First-principles data

Task: estimate the LDA result for SnMgO2 (#129).
Answer: average volume per atom 13.9 Å3/atom

Task: estimate the LDA result for SnC3Si (#160).
Answer: m_e* 0.21 m_0

Q: What does PBE+D3(BJ) give for Ta2Mo2S7Se (#156)?
A: The average volume per atom is 18.3 Å3/atom.

Task: estimate the SCAN result for GaAl3N4 (#215).
Answer: average volume per atom 10.7 Å3/atom

Q: What does GGA-PBEsol give for MgCd3S2Se2 (#38) ((010) biaxial strain, ε_∥ = +2.4%, ε_⊥ = 0)?
A: The mean distance to the closest neighbouring atom is 2.563 Å, the minimum distance from Se to its nearest neighbors is 2.622 Å and the longest Se–neighbour distance in the first coordination sphere is 2.652 Å.

Experiment gives Na2GeO3 (Cmc21) at ambient pressure a volume of 13.83 Å³/atom (diffraction).
Task: estimate the GGA-PBEsol result for Na2GeO3 (#36) (at a pressure of 20 GPa).
Answer: average volume per atom 9.8 Å3/atom

Experimentally, KH (Fm-3m) has a volume of 23.15 Å³/atom (diffraction).
Q: What does SevenNet-0 (machine-learned potential) give for KH (#225)?
A: The average volume per atom is 23.0 Å3/atom.

Task: estimate the GGA-PBE result for TaVN2 (#156) (at a pressure of 1.5 GPa).
Answer: DOS near E_F (about ±0.2 eV) 0.427 states/eV per atom and average Fermi velocity 2.552 10⁵ m/s

Task: estimate the GGA-PBEsol result for AgCu5Al2 (#166) (remark: doubtful: it includes the strain energy of another functional's geometry).
Answer: formation energy from the elements -0.13 eV atom⁻¹

Q: What does PBE+U give for CuCrGeO4 (#180)?
A: The magnetic moment is 0.43 Bohr magnetons per atom.

Task: estimate the r²SCAN result for Sc3Fe2O7 (Cm).
Answer: highest spin moment of any atom 4.010 μ_B

Task: estimate the r²SCAN result for TiMoCoAl (#216).
Answer: DOS near E_F (about ±0.2 eV) 0.525 states/eV per atom, average Fermi velocity 3.672 10⁵ m/s, spin polarization near the Fermi level 22.21 % and highest spin moment of any atom 1.866 μ_B

Task: estimate the r²SCAN result for ThSbTe (#129) (-1% biaxial strain parallel to (100)).
Answer: lattice parameter c 9.084 Å, theoretical density 8.891 g/cc, mean distance to the closest neighbouring atom 3.233 Å, minimum distance from Te to its nearest neighbors 3.290 Å, longest Te–neighbour distance in the first coordination sphere 3.326 Å and strain along the (100) plane normal 1.000 %

Q: What does GGA-PBEsol give for HfTiN2 (C2/m)?
A: The average volume per atom is 10.4 Å3/atom.

Task: estimate the GGA-PBEsol result for AgIn (#156) (-0.8% axial strain in the [0001] direction) (remark: doubtful).
Answer: DOS near E_F (about ±0.2 eV) 0.311 states/eV per atom

Task: estimate the GFN1-xTB (tight binding) result for Ge3Si (R-3m) (+0.5% biaxial strain in the (0001) plane).
Answer: average volume per atom 23.9 Å3/atom

Task: estimate the GGA-PBE result for TaNiAs (#62).
Answer: length of lattice vector a 6.331 Å, unit cell dimension b 3.696 Å and lattice parameter c 7.347 Å

Q: What does GGA-PBE give for HfZr2O6 (#5) (-2% axial strain in the [001] direction)?
A: The total energy per atom referenced to zero strain is 1.105 meV/atom and the uniaxial stress (tension positive) is -0.659 GPa.

Task: estimate the SevenNet-l3i5 (machine-learned potential) result for Mg6TeSO12 (#148).
Answer: modulus of rigidity (Hill average) 64.71 GPa, E_VRH 167.9 GPa, second-order elastic constant C11 240.2 GPa, second-order elastic constant C12 106.1 GPa, second-order elastic constant C13 84.80 GPa and second-order elastic constant C33 216.5 GPa

Task: estimate the GGA-PBEsol result for TaNbIn2Se4 (P-6m2) (at 4.5 GPa).
Answer: relative volume variation -7.082 %

Q: What does PET-MAD-S 1.6 (machine-learned potential) give for InBN2 (#160) (remark: without LO-TO splitting)?
A: The highest optical phonon frequency at Γ is 1166 1/cm.

Task: estimate the PBE+D3(BJ) result for a 2D form of V4Se3S3Te2.
Answer: magnetic moment 0.24 Bohr magnetons per atom

Task: estimate the r²SCAN result for Au4N3Br2Cl (C2) (+3% uniaxial strain along [100]) (remark: doubtful).
Answer: DOS near E_F (about ±0.2 eV) 0.211 states/eV per atom

Q: What does WC give for CdHgSSe (P3m1)?
A: The average volume per atom is 26.7 Å3/atom.